Computed values

Q: What does rigid-ion Morse (force field) give for orthorhombic perovskite barium titanate ((100) in-plane biaxial strain of +2.4%) (remark: doubtful; without LO-TO splitting)?
A: The highest zone-center phonon frequency is 646 cm-1.
Experimentally, unstrained BaTiO3 (Amm2) has a highest zone-centre phonon of 532 cm⁻¹ (Raman scattering).